First-principles data

We ran PBEsol on EuGeN2 (P3m1) (+2% biaxial (0001) strain at constant perpendicular cell length) and found that its total magnetic moment per atom is 1.67 μ_B/atom.
When Mn2Ba2OSe2F2 (I4/mmm) (ferromagnetic) is calculated with r2SCAN, the total magnetic moment per atom is 1.11 μ_B/atom.
When NiFeB2 (I-4m2) is calculated with MS2, the total magnetic moment per atom is 0.29 μ_B/atom.
When VMn3TlO6 (Cm) is calculated with r2SCAN, the total magnetic moment per atom is 0.00 μ_B/atom.
We ran LDA on L10 FeNi (P4/mmm) (-1% isotropic strain within the (001) plane) and found that its total magnetic moment per atom is 1.51 μ_B/atom. Experiment gives unstrained Fe0.5Ni0.5 (alloy, Fm-3m) a saturation moment per atom of 1.65 μB (magnetisation).
We ran WC on MoVCl4 (P2/m) (remark: doubtful) and found that its total magnetic moment per atom is 0.27 μ_B/atom.
When Zn3CuO4 (P3m1) (cell parameters taken from CdZn3O4) is calculated with PBE, the total magnetic moment per atom is 0.07 μ_B/atom.
When Mn2PBr (Cm) is calculated with r2SCAN, the total magnetic moment per atom is 0.00 μ_B/atom.
When L12 trinickel aluminide is calculated with r2SCAN, the total magnetic moment per atom is 0.22 μ_B/atom. When it is measured, the saturation moment per atom is 0.0563 μB (magnetization measurement).
We ran PBE+U on Ga12NiGd4 (Im-3m) and found that its total magnetic moment per atom is 0.00 μ_B/atom.
We ran PBEsol on NiPtCo (Imm2) (+1.5% uniaxial strain parallel to [100]) and found that its total magnetic moment per atom is 0.94 μ_B/atom.
When Ba2VSbO6 (P4/mmm) is calculated with PBEsol, the total magnetic moment per atom is 0.14 μ_B/atom.
When RuScLa2O6 (Fm-3m) is calculated with revPBE, the total magnetic moment per atom is 0.10 μ_B/atom.
We ran r2SCAN on Mn4ScB3O10 (Cm) and found that its total magnetic moment per atom is 0.00 μ_B/atom.
We ran PBEsol on MnTi2Ca2O8 (C2/m) and found that its total magnetic moment per atom is 0.23 μ_B/atom.
When V3MoO8 (C2/m) (-1.5% isotropic strain within the (001) plane) is calculated with PBEsol, the total magnetic moment per atom is 0.25 μ_B/atom.
When PtFe2Mn (Pmm2) (-1.5% uniaxial strain parallel to [010]) is calculated with PBE, the total magnetic moment per atom is 2.28 μ_B/atom.
We ran PBE on Na2ReCl6 (Fm-3m) and found that its total magnetic moment per atom is 0.33 μ_B/atom.
When MnSiN2 (Cm) (-4.5% uniaxial strain along [001], other dimensions held) is calculated with PBEsol, the total magnetic moment per atom is 0.00 μ_B/atom.
We ran LDA on L12 Ni3Pt (Pm-3m) and found that its total magnetic moment per atom is 0.50 μ_B/atom. In the lab, it shows a saturation moment per atom of 0.415 μB (Cu3Au type, 0 K, ordered state).
When alabandite (manganese(II) sulfide) (+2.4% isotropic strain within the (001) plane) is calculated with SCAN (remark: not the ground state), the total magnetic moment per atom is 2.47 μ_B/atom.
When FeAgBaF6 (P-31c) is calculated with r2SCAN, the total magnetic moment per atom is 0.56 μ_B/atom.
We ran LDA on Fe4C (Pm-3m) (on the lattice of Fe4N) (remark: doubtful) and found that its total magnetic moment per atom is 0.97 μ_B/atom.
When Ru3VHf2Si3 (Amm2) is calculated with optB88-vdW, the total magnetic moment per atom is 0.10 μ_B/atom.